BeGe₄O₉ [P2₁/m], temperature: 300
functional: Boltzmann equation in the hybrid HSE06
HSE06-BTE ⟨κl⟩ at 300 K: 26.50 W/mK
lowest principal lattice thermal conductivity κ_lat at T = 300 K with the HSE06 hybrid functional: 14.7 W/mK
anisotropy factor κ_lat(max)/κ_lat(min) at T = 300 K from the BTE with the HSE06 hybrid functional: 2.86
average fractional linewidth Γ/ω at T = 300 K from the HSE06 phonon BTE: 0.88 %
ratio of coherences' conductivity κC to total lattice thermal conductivity at 300 K (Boltzmann equation, HSE06): 2.36 %

behierite (tantalum borate), temperature: 300
functional: Boltzmann equation in the hybrid HSE06
HSE06-BTE ⟨κl⟩ at 300 K: 48.37 W/mK
HSE06-BTE phonon thermal conductivity at 300 K, minimised over all directions: 44.69 W/mK
anisotropy factor κ_lat(max)/κ_lat(min) at T = 300 K from the BTE with the HSE06 hybrid functional: 1.25
average fractional linewidth Γ/ω at T = 300 K from the HSE06 phonon BTE: 0.62 %
ratio of coherences' conductivity κC to total lattice thermal conductivity at 300 K (Boltzmann equation, HSE06): 0.94 %

BaCu2O4 [Cmmm], temperature: 300
functional: Boltzmann equation in the hybrid HSE06
HSE06-BTE ⟨κl⟩ at 300 K: 13.34 W/mK
HSE06-BTE phonon thermal conductivity at 300 K, minimised over all directions: 3.81 W/mK
anisotropy factor κ_lat(max)/κ_lat(min) at T = 300 K from the BTE with the HSE06 hybrid functional: 8.17
average fractional linewidth Γ/ω at T = 300 K from the HSE06 phonon BTE: 1.47 %
ratio of coherences' conductivity κC to total lattice thermal conductivity at 300 K (Boltzmann equation, HSE06): 1.91 %

O₆Pt₂V [P2/m], temperature: 300
functional: Boltzmann equation in the hybrid HSE06
remark: without scattering by spins
HSE06-BTE ⟨κl⟩ at 300 K: 38.82 W/mK
lowest principal lattice thermal conductivity κ_lat at T = 300 K with the HSE06 hybrid functional: 15.19 W/mK
lattice thermal conductivity anisotropy κ_max/κ_min at 300 K (HSE06): 5.1

Ca₃N₂ (calcium nitride) [C2/m], temperature: 300
functional: Boltzmann equation in the hybrid HSE06
HSE06-BTE ⟨κl⟩ at 300 K: 2.86 W/mK
HSE06-BTE phonon thermal conductivity at 300 K, minimised over all directions: 2.24 W/mK
anisotropy factor κ_lat(max)/κ_lat(min) at T = 300 K from the BTE with the HSE06 hybrid functional: 1.53
average fractional linewidth Γ/ω at T = 300 K from the HSE06 phonon BTE: 4.27 %
ratio of coherences' conductivity κC to total lattice thermal conductivity at 300 K (Boltzmann equation, HSE06): 25.27 %

F₆MnV₂ [C2/m], temperature: 300
functional: Boltzmann equation in the hybrid HSE06
remark: without scattering by spins
HSE06-BTE ⟨κl⟩ at 300 K: 9.10 W/mK
HSE06-BTE phonon thermal conductivity at 300 K, minimised over all directions: 4.41 W/mK
anisotropy factor κ_lat(max)/κ_lat(min) at T = 300 K from the BTE with the HSE06 hybrid functional: 3.51

Al₂O₅Si [Pnnm], temperature: 300
functional: Boltzmann equation in the hybrid HSE06
HSE06-BTE ⟨κl⟩ at 300 K: 10.03 W/mK
lowest principal lattice thermal conductivity κ_lat at T = 300 K with the HSE06 hybrid functional: 6.70 W/mK
anisotropy factor κ_lat(max)/κ_lat(min) at T = 300 K from the BTE with the HSE06 hybrid functional: 1.93
average fractional linewidth Γ/ω at T = 300 K from the HSE06 phonon BTE: 2.23 %
ratio of coherences' conductivity κC to total lattice thermal conductivity at 300 K (Boltzmann equation, HSE06): 8.66 %
experimental value: thermal conductivity 11 W/(m K) (andalusite, single crystal, 273 K, crystal orientation unknown)

Bi5V3O15 [P1], temperature: 300
functional: Boltzmann equation in the hybrid HSE06
HSE06-BTE ⟨κl⟩ at 300 K: 1.06 W/mK
HSE06-BTE phonon thermal conductivity at 300 K, minimised over all directions: 0.81 W/mK
anisotropy factor κ_lat(max)/κ_lat(min) at T = 300 K from the BTE with the HSE06 hybrid functional: 1.76
mean relative phonon linewidth at 300 K (HSE06): 4.6 %
HSE06 coherence fraction κC/(κP + κC) at 300 K: 44 %

BePt₄S₅ [I4̄m2], temperature: 300
functional: Boltzmann equation in the hybrid HSE06
HSE06-BTE ⟨κl⟩ at 300 K: 57.90 W/mK
HSE06-BTE phonon thermal conductivity at 300 K, minimised over all directions: 28.54 W/mK
anisotropy factor κ_lat(max)/κ_lat(min) at T = 300 K from the BTE with the HSE06 hybrid functional: 2.54
average fractional linewidth Γ/ω at T = 300 K from the HSE06 phonon BTE: 0.20 %
ratio of coherences' conductivity κC to total lattice thermal conductivity at 300 K (Boltzmann equation, HSE06): 0.00 %

La₃LuO₁₃Si₃Sr [P2₁], temperature: 300
functional: Boltzmann equation in the hybrid HSE06
HSE06-BTE ⟨κl⟩ at 300 K: 1.54 W/mK
HSE06-BTE phonon thermal conductivity at 300 K, minimised over all directions: 1.53 W/mK
anisotropy factor κ_lat(max)/κ_lat(min) at T = 300 K from the BTE with the HSE06 hybrid functional: 1.02
mean relative phonon linewidth at 300 K (HSE06): 3.6 %
ratio of coherences' conductivity κC to total lattice thermal conductivity at 300 K (Boltzmann equation, HSE06): 33.38 %

Mg₃MnO₄ [Pm3̄m], temperature: 300, grain: 20
functional: Boltzmann equation in the hybrid HSE06
remark: without scattering by spins
HSE06-BTE ⟨κl⟩ at 300 K: 23.87 W/mK
HSE06-BTE phonon thermal conductivity at 300 K, minimised over all directions: 23.87 W/mK
anisotropy factor κ_lat(max)/κ_lat(min) at T = 300 K from the BTE with the HSE06 hybrid functional: 1.00
average lattice thermal conductivity at 300 K for a grain size of 20 nm (HSE06): 7.5 W/mK

Al₂Co₄O₉ [P3̄c1], temperature: 300
functional: Boltzmann equation in the hybrid HSE06
HSE06-BTE ⟨κl⟩ at 300 K: 53.03 W/mK
lowest principal lattice thermal conductivity κ_lat at T = 300 K with the HSE06 hybrid functional: 51.7 W/mK
anisotropy factor κ_lat(max)/κ_lat(min) at T = 300 K from the BTE with the HSE06 hybrid functional: 1.08
average fractional linewidth Γ/ω at T = 300 K from the HSE06 phonon BTE: 0.37 %
ratio of coherences' conductivity κC to total lattice thermal conductivity at 300 K (Boltzmann equation, HSE06): 0.88 %

P₂SrZn₂ [P3̄m1], temperature: 300
functional: Boltzmann equation in the hybrid HSE06
HSE06-BTE ⟨κl⟩ at 300 K: 7.69 W/mK
HSE06-BTE phonon thermal conductivity at 300 K, minimised over all directions: 6.08 W/mK
anisotropy factor κ_lat(max)/κ_lat(min) at T = 300 K from the BTE with the HSE06 hybrid functional: 1.40
average fractional linewidth Γ/ω at T = 300 K from the HSE06 phonon BTE: 2.15 %
ratio of coherences' conductivity κC to total lattice thermal conductivity at 300 K (Boltzmann equation, HSE06): 1.46 %

Cu₂O₄PtZn [Cmmm], temperature: 300
functional: Boltzmann equation in the hybrid HSE06
remark: without scattering by spins
HSE06-BTE ⟨κl⟩ at 300 K: 17.23 W/mK
HSE06-BTE phonon thermal conductivity at 300 K, minimised over all directions: 11.93 W/mK
anisotropy factor κ_lat(max)/κ_lat(min) at T = 300 K from the BTE with the HSE06 hybrid functional: 1.88

β-Si3N4 [P63/m], temperature: 300
functional: Boltzmann equation in the hybrid HSE06
HSE06-BTE ⟨κl⟩ at 300 K: 193.89 W/mK
HSE06-BTE phonon thermal conductivity at 300 K, minimised over all directions: 132.34 W/mK
anisotropy factor κ_lat(max)/κ_lat(min) at T = 300 K from the BTE with the HSE06 hybrid functional: 2.40
average fractional linewidth Γ/ω at T = 300 K from the HSE06 phonon BTE: 0.18 %
ratio of coherences' conductivity κC to total lattice thermal conductivity at 300 K (Boltzmann equation, HSE06): 0.09 %
experimental value: thermal conductivity 30 W/(m K) (ceramic, hot-pressed, average of commercial grades)

Cd₂CuS₆Sb₂Tl [I4̄2m], temperature: 300
functional: Boltzmann equation in the hybrid HSE06
HSE06-BTE ⟨κl⟩ at 300 K: 0.43 W/mK
HSE06-BTE phonon thermal conductivity at 300 K, minimised over all directions: 0.40 W/mK
anisotropy factor κ_lat(max)/κ_lat(min) at T = 300 K from the BTE with the HSE06 hybrid functional: 1.17
mean relative phonon linewidth at 300 K (HSE06): 4.5 %
HSE06 coherence fraction κC/(κP + κC) at 300 K: 41 %

PtS (platinum(II) sulfide) [P4₂/mmc], temperature: 300
functional: Boltzmann equation in the hybrid HSE06
HSE06-BTE ⟨κl⟩ at 300 K: 94.69 W/mK
HSE06-BTE phonon thermal conductivity at 300 K, minimised over all directions: 89.49 W/mK
anisotropy factor κ_lat(max)/κ_lat(min) at T = 300 K from the BTE with the HSE06 hybrid functional: 1.09
average fractional linewidth Γ/ω at T = 300 K from the HSE06 phonon BTE: 0.16 %
ratio of coherences' conductivity κC to total lattice thermal conductivity at 300 K (Boltzmann equation, HSE06): 0.05 %

Mg4CuAg3Sb4 [Cc], temperature: 300
functional: Boltzmann equation in the hybrid HSE06
remark: k-mesh untested
HSE06-BTE ⟨κl⟩ at 300 K: 0.68 W/mK
HSE06-BTE phonon thermal conductivity at 300 K, minimised over all directions: 0.67 W/mK
anisotropy factor κ_lat(max)/κ_lat(min) at T = 300 K from the BTE with the HSE06 hybrid functional: 1.03

Cd₂SSe [P4̄m2], temperature: 300, grain: 1000
functional: Boltzmann equation in the hybrid HSE06
HSE06-BTE ⟨κl⟩ at 300 K: 11.83 W/mK
HSE06-BTE phonon thermal conductivity at 300 K, minimised over all directions: 11.62 W/mK
anisotropy factor κ_lat(max)/κ_lat(min) at T = 300 K from the BTE with the HSE06 hybrid functional: 1.03
average fractional linewidth Γ/ω at T = 300 K from the HSE06 phonon BTE: 2.23 %
ratio of coherences' conductivity κC to total lattice thermal conductivity at 300 K (Boltzmann equation, HSE06): 0.50 %
direction-averaged κL for 1000 nm grains at 300 K from the HSE06 phonon BTE: 8.15 W/mK

Sr₃WO₆ (tristrontium tungstate) [P2₁/c], temperature: 300
functional: Boltzmann equation in the hybrid HSE06
HSE06-BTE ⟨κl⟩ at 300 K: 1.68 W/mK
HSE06-BTE phonon thermal conductivity at 300 K, minimised over all directions: 1.57 W/mK
anisotropy factor κ_lat(max)/κ_lat(min) at T = 300 K from the BTE with the HSE06 hybrid functional: 1.14
average fractional linewidth Γ/ω at T = 300 K from the HSE06 phonon BTE: 4.80 %
ratio of coherences' conductivity κC to total lattice thermal conductivity at 300 K (Boltzmann equation, HSE06): 27.40 %

GaLaO₆Te [P312], temperature: 300
functional: Boltzmann equation in the hybrid HSE06
HSE06-BTE ⟨κl⟩ at 300 K: 7.32 W/mK
HSE06-BTE phonon thermal conductivity at 300 K, minimised over all directions: 6.58 W/mK
anisotropy factor κ_lat(max)/κ_lat(min) at T = 300 K from the BTE with the HSE06 hybrid functional: 1.17
average fractional linewidth Γ/ω at T = 300 K from the HSE06 phonon BTE: 1.45 %
ratio of coherences' conductivity κC to total lattice thermal conductivity at 300 K (Boltzmann equation, HSE06): 2.74 %

AlBaGaLi₂N₂O₂ [P2/m], temperature: 300
functional: Boltzmann equation in the hybrid HSE06
HSE06-BTE ⟨κl⟩ at 300 K: 5.44 W/mK
HSE06-BTE phonon thermal conductivity at 300 K, minimised over all directions: 3.17 W/mK
anisotropy factor κ_lat(max)/κ_lat(min) at T = 300 K from the BTE with the HSE06 hybrid functional: 3.08
average fractional linewidth Γ/ω at T = 300 K from the HSE06 phonon BTE: 1.70 %
ratio of coherences' conductivity κC to total lattice thermal conductivity at 300 K (Boltzmann equation, HSE06): 6.00 %

C₁₀Cs₆K₄Pd₃Pt₂ [Cm], temperature: 300
functional: Boltzmann equation in the hybrid HSE06
HSE06-BTE ⟨κl⟩ at 300 K: 1.80 W/mK
HSE06-BTE phonon thermal conductivity at 300 K, minimised over all directions: 0.51 W/mK
anisotropy factor κ_lat(max)/κ_lat(min) at T = 300 K from the BTE with the HSE06 hybrid functional: 8.40
average fractional linewidth Γ/ω at T = 300 K from the HSE06 phonon BTE: 4.52 %
ratio of coherences' conductivity κC to total lattice thermal conductivity at 300 K (Boltzmann equation, HSE06): 30.15 %

Sc2O2Te [P21/m], temperature: 300
functional: Boltzmann equation in the hybrid HSE06
HSE06-BTE ⟨κl⟩ at 300 K: 6.48 W/mK
lowest principal lattice thermal conductivity κ_lat at T = 300 K with the HSE06 hybrid functional: 4.22 W/mK
lattice thermal conductivity anisotropy κ_max/κ_min at 300 K (HSE06): 2
mean relative phonon linewidth at 300 K (HSE06): 1.7 %
ratio of coherences' conductivity κC to total lattice thermal conductivity at 300 K (Boltzmann equation, HSE06): 3.91 %

ZrSiO4 [I41/amd], temperature: 300
functional: Boltzmann equation in the hybrid HSE06
HSE06-BTE ⟨κl⟩ at 300 K: 20.85 W/mK
HSE06-BTE phonon thermal conductivity at 300 K, minimised over all directions: 19.45 W/mK
anisotropy factor κ_lat(max)/κ_lat(min) at T = 300 K from the BTE with the HSE06 hybrid functional: 1.22
average fractional linewidth Γ/ω at T = 300 K from the HSE06 phonon BTE: 0.90 %
ratio of coherences' conductivity κC to total lattice thermal conductivity at 300 K (Boltzmann equation, HSE06): 1.94 %
experimental value: thermal conductivity 5.1 W/(m K) (zircon, 298 K)

O₃SZr₂ [Pcca], temperature: 300
functional: Boltzmann equation in the hybrid HSE06
HSE06-BTE ⟨κl⟩ at 300 K: 4.14 W/mK
average fractional linewidth Γ/ω at T = 300 K from the HSE06 phonon BTE: 3.30 %
ratio of coherences' conductivity κC to total lattice thermal conductivity at 300 K (Boltzmann equation, HSE06): 23.14 %

Ga₄GeHg₂P₈Si [Pm], temperature: 300, grain: 50
functional: Boltzmann equation in the hybrid HSE06
HSE06-BTE ⟨κl⟩ at 300 K: 12.72 W/mK
HSE06-BTE phonon thermal conductivity at 300 K, minimised over all directions: 11.30 W/mK
anisotropy factor κ_lat(max)/κ_lat(min) at T = 300 K from the BTE with the HSE06 hybrid functional: 1.25
average fractional linewidth Γ/ω at T = 300 K from the HSE06 phonon BTE: 0.62 %
ratio of coherences' conductivity κC to total lattice thermal conductivity at 300 K (Boltzmann equation, HSE06): 0.62 %
average lattice thermal conductivity at 300 K for a grain size of 50 nm (HSE06): 3 W/mK

Ba₂O₆TaV [I4/mmm], temperature: 300, grain: 50
functional: Boltzmann equation in the hybrid HSE06
remark: without scattering by spins
HSE06-BTE ⟨κl⟩ at 300 K: 7.56 W/mK
HSE06-BTE phonon thermal conductivity at 300 K, minimised over all directions: 6.48 W/mK
anisotropy factor κ_lat(max)/κ_lat(min) at T = 300 K from the BTE with the HSE06 hybrid functional: 1.25
average lattice thermal conductivity at 300 K for a grain size of 50 nm (HSE06): 4.4 W/mK

Na2ZnSn4Ge [Cc], temperature: 300
functional: Boltzmann equation in the hybrid HSE06
HSE06-BTE ⟨κl⟩ at 300 K: 0.89 W/mK
HSE06-BTE phonon thermal conductivity at 300 K, minimised over all directions: 0.83 W/mK
anisotropy factor κ_lat(max)/κ_lat(min) at T = 300 K from the BTE with the HSE06 hybrid functional: 1.12
mean relative phonon linewidth at 300 K (HSE06): 3.3 %
ratio of coherences' conductivity κC to total lattice thermal conductivity at 300 K (Boltzmann equation, HSE06): 18.47 %

AlNOZn [R3m], temperature: 300, grain: 20
functional: Boltzmann equation in the hybrid HSE06
HSE06-BTE ⟨κl⟩ at 300 K: 51.43 W/mK
HSE06-BTE phonon thermal conductivity at 300 K, minimised over all directions: 44.16 W/mK
anisotropy factor κ_lat(max)/κ_lat(min) at T = 300 K from the BTE with the HSE06 hybrid functional: 1.25
average fractional linewidth Γ/ω at T = 300 K from the HSE06 phonon BTE: 0.56 %
ratio of coherences' conductivity κC to total lattice thermal conductivity at 300 K (Boltzmann equation, HSE06): 0.40 %
average lattice thermal conductivity at 300 K for a grain size of 20 nm (HSE06): 13.3 W/mK

Al2Ti2SnSi2O13 [P312], temperature: 300
functional: Boltzmann equation in the hybrid HSE06
HSE06-BTE ⟨κl⟩ at 300 K: 14.09 W/mK
HSE06-BTE phonon thermal conductivity at 300 K, minimised over all directions: 10.81 W/mK
anisotropy factor κ_lat(max)/κ_lat(min) at T = 300 K from the BTE with the HSE06 hybrid functional: 1.45
average fractional linewidth Γ/ω at T = 300 K from the HSE06 phonon BTE: 1.10 %
ratio of coherences' conductivity κC to total lattice thermal conductivity at 300 K (Boltzmann equation, HSE06): 3.00 %

2H-tungsten diselenide, temperature: 300
functional: Boltzmann equation in the hybrid HSE06+D3
remark: relaxed again to a volume 8% smaller than its try's
HSE06-BTE ⟨κl⟩ at 300 K: 44.36 W/mK
HSE06-BTE phonon thermal conductivity at 300 K, minimised over all directions: 6.66 W/mK
anisotropy factor κ_lat(max)/κ_lat(min) at T = 300 K from the BTE with the HSE06 hybrid functional: 9.49
average fractional linewidth Γ/ω at T = 300 K from the HSE06 phonon BTE: 0.20 %
ratio of coherences' conductivity κC to total lattice thermal conductivity at 300 K (Boltzmann equation, HSE06): 0.00 %
experimental value: thermal conductivity 2.2 W/(m K) (along c, 295 K, time-domain thermoreflectance)